DFT results

Sc3Al2N5 [R-3m], +3% biaxial strain in the (0001) plane, other dimensions held
functional: DFT-PBEsol
remark: without LO-TO splitting
highest Γ-point phonon frequency: 685 cm⁻¹

monoclinic PbCr2I6 [C2/m, No. 12]
functional: r2SCAN+rVV10
remark: without LO-TO splitting
highest Γ-point phonon frequency: 218 cm⁻¹

tetragonal TiNiCu2 [P4/nmm, No. 129]
functional: EAM (force field)
remark: doubtful: it relaxed to a cell whose proportions differ from the given one's by over 8%; without LO-TO splitting
highest Γ-point phonon frequency: 262 cm⁻¹

VNiSb [F-43m], at 2.5 GPa
functional: DFT-r2SCAN
remark: doubtful; without LO-TO splitting
highest Γ-point phonon frequency: 218 cm⁻¹

AgAuZnGeTe4 [I-4], on the lattice of AgAuCdGeTe4
functional: PET-MAD-S 1.6 (machine-learned potential)
remark: without LO-TO splitting
highest Γ-point phonon frequency: 188 cm⁻¹

tetragonal V2Al [I4/mmm, No. 139]
functional: rev-vdW-DF2
remark: without LO-TO splitting
highest Γ-point phonon frequency: 345 cm⁻¹

MgCuZn2 [Cmmm]
functional: DFT-PBEsol
remark: doubtful: it relaxed to a cell whose proportions differ from the given one's by over 8%; without LO-TO splitting
highest Γ-point phonon frequency: 300 cm⁻¹

monoclinic bismuth antimonate [Cm, No. 8]
functional: DFT-PBEsol
remark: without LO-TO splitting
highest Γ-point phonon frequency: 731 cm⁻¹
lab value: BiSbO4 (C2/c): highest zone-centre phonon = 783 cm⁻¹ (powder, Raman)

trigonal ordered Hf0.5Zr1.5In [P-3m1, No. 164]
functional: DFT-PBEsol
remark: without LO-TO splitting
highest Γ-point phonon frequency: 208 cm⁻¹

rhombohedral Sc4In2AlN7 [R3m, No. 160]
functional: PET-MAD-S 1.6+D3(BJ) (machine-learned potential)
remark: without LO-TO splitting
highest Γ-point phonon frequency: 702 cm⁻¹

monoclinic ordered NbAs0.25P0.75 [C2, No. 5], (001) biaxial strain, ε = -0.75%
functional: PET-OMat-S (machine-learned potential)
remark: without LO-TO splitting
highest Γ-point phonon frequency: 389 cm⁻¹

tetragonal MgMnPt4Au2N2 [I4/mmm, No. 139]
functional: PET-OMat-S (machine-learned potential)
remark: not the ground state; without LO-TO splitting
highest Γ-point phonon frequency: 573 cm⁻¹

orthorhombic Hf2ZrVN4 [Pmm2, No. 25]
functional: DFT-PBEsol
remark: without LO-TO splitting
highest Γ-point phonon frequency: 698 cm⁻¹

ZrPt2Ga [P63/mmc]
functional: HSEsol
remark: without LO-TO splitting
highest Γ-point phonon frequency: 230 cm⁻¹

tetragonal BeCdGe2Bi4 [I-4, No. 82], in the unit cell of BeCdSn2Bi4
functional: DFT-r2SCAN
remark: without LO-TO splitting
highest Γ-point phonon frequency: 340 cm⁻¹

tetragonal SrAuGa3 [I4mm, No. 107]
functional: SevenNet-l3i5 (machine-learned potential)
remark: without LO-TO splitting
highest Γ-point phonon frequency: 172 cm⁻¹